| Formula | Space group | Method | Remark | Result | measured |
|---|---|---|---|---|---|
| Dy4Se7 | Pban, no. 50 | r2SCAN | 4f moments left out; the magnetic order is undecided | largest atomic moment 0.20 μB; magnetisation 0.02 T; size of the spin polarisation at Fermi level 23 %; lead of parallel spins over the best other order -2 meV per magnetic atom | - |
| WAl35As18P18 | Pm, no. 6 | r²SCANh | the magnetic order is undecided | largest atomic moment 0.53 μB; magnetisation 0.01 T | - |
| FeCo4Ga5 | P4/mmm, no. 123 | r2SCAN | - | largest atomic moment 2.37 μB; magnetisation 0.00 T; size of the spin polarisation at Fermi level 0.00 %; lead of parallel spins over the best other order -15 meV per magnetic atom | - |
| Y5Ga2Bi2 | Cmce, no. 64 | r2SCAN | the magnetic order is undecided | largest atomic moment 0.16 μB; magnetisation 0.05 T; size of the spin polarisation at Fermi level 79 % | - |
| YFe10Si2 | C2/m, no. 12 | r2SCAN | - | largest atomic moment 2.79 μB; magnetisation 1.68 T; size of the spin polarisation at Fermi level 34 %; lead of parallel spins over the best other order 145 meV per magnetic atom | YFe10Si2 (ThMn12 type, I4/mmm): saturation moment per atom 1.004 μB (293 K) |
| Sr16Mn7RhMo8O48 | P1, no. 1 | r²SCAN+U | the magnetic order is undecided | largest atomic moment 4.15 μB; magnetisation 0.00 T; lead of parallel spins over the best other order -15 meV per magnetic atom | - |
| Co7Pt6 | R-3m, no. 166 | r2SCAN | - | largest atomic moment 2.15 μB; magnetisation 1.11 T; size of the spin polarisation at Fermi level 69 %; lead of parallel spins over the best other order 39 meV per magnetic atom | - |
| BaGdAgTe3 | Cmcm | r2SCAN | the magnetic order is undecided | largest atomic moment 7.02 μB; magnetisation 0.00 T; lead of parallel spins over the best other order 0.0 meV per magnetic atom | - |
| Hg12Cd11VO24 | C2/m, no. 12 | r2SCAN | the magnetic order is undecided | largest atomic moment 1.42 μB; magnetisation 0.00 T; size of the spin polarisation at Fermi level 0.00 %; lead of parallel spins over the best other order -2 meV per magnetic atom | - |
| YMo16O44 | R-3, no. 148 | r2SCAN | the magnetic order is undecided | largest atomic moment 0.07 μB; magnetisation 0.01 T; size of the spin polarisation at Fermi level 86 %; lead of parallel spins over the best other order 4 meV per magnetic atom | - |
| Li3V6O16 | Pm | r2SCAN | the magnetic order is undecided | largest atomic moment 0.33 μB; magnetisation 0.04 T; size of the spin polarisation at Fermi level 100 %; lead of parallel spins over the best other order -2 meV per magnetic atom | - |
| Sc6CuAl3 | P21/m | r2SCAN | the magnetic order is undecided | largest atomic moment 0.24 μB; magnetisation 0.06 T; size of the spin polarisation at Fermi level 10 %; lead of parallel spins over the best other order 0.0 meV per magnetic atom | - |
| La3NiSi3 | Imm2, no. 44 | r2SCAN | the magnetic order is undecided | largest atomic moment 0.09 μB; magnetisation 0.04 T; size of the spin polarisation at Fermi level 21 % | - |
| Bi7SnRu16O48 | Cm, no. 8 | r2SCAN | the magnetic order is undecided | largest atomic moment 1.33 μB; magnetisation 0.12 T; lead of parallel spins over the best other order -44 meV per magnetic atom | - |
| Mg16Hf7TcO32 | C2/m, no. 12 | r2SCAN | the magnetic order is undecided | largest atomic moment 1.78 μB; magnetisation 0.05 T; lead of parallel spins over the best other order 0.0 meV per magnetic atom | - |
| YZrFe4 | F-43m | r2SCAN | - | largest atomic moment 2.56 μB; magnetisation 0.86 T; size of the spin polarisation at Fermi level 16 % | - |
| RuIn7Ga8Sb16 | I-42m, no. 121 | r²SCAN+rVV10 | - | largest atomic moment 0.56 μB; magnetisation 0.01 T; lead of parallel spins over the best other order 7 meV per magnetic atom | - |
| Sr2CrTaO6 | Fm-3m, no. 225 | HSE06 | - | largest atomic moment 2.40 μB; magnetisation 0.00 T; lead of parallel spins over the best other order -19 meV per magnetic atom | - |
| TaCd7Zn8Sn16Sb32 | P-4, no. 81 | r²SCAN+rVV10 | the magnetic order is undecided | largest atomic moment 0.99 μB; magnetisation 0.01 T; size of the spin polarisation at Fermi level 7 %; lead of parallel spins over the best other order 2 meV per magnetic atom | - |
| Mn2Te3O8 | C2/c, no. 15 | r²SCAN+U | - | largest atomic moment 4.17 μB; magnetisation 0.00 T; lead of parallel spins over the best other order -11 meV per magnetic atom | - |
| In2V2O7 | Fd-3m, no. 227 | HSE06 | - | largest atomic moment 0.81 μB; magnetisation 0.20 T; lead of parallel spins over the best other order 2 meV per magnetic atom | - |
| Ca3FeAlSi3O12 | Ia-3, no. 206 | r²SCAN+U | - | largest atomic moment 4.05 μB; magnetisation 0.00 T; lead of parallel spins over the best other order -5 meV per magnetic atom | - |
| CoAs2O6 | P-31m, no. 162 | r2SCAN | - | largest atomic moment 2.63 μB; magnetisation 0.00 T; lead of parallel spins over the best other order -12 meV per magnetic atom | ordered moment 2.66 μB (for Co, low-temperature neutron powder diffraction) |
| Sr3CuZr4(AsO4)8 | P1, no. 1 | PBEsol | the magnetic order is undecided | largest atomic moment 0.60 μB; magnetisation 0.02 T; lead of parallel spins over the best other order 0.0 meV per magnetic atom | - |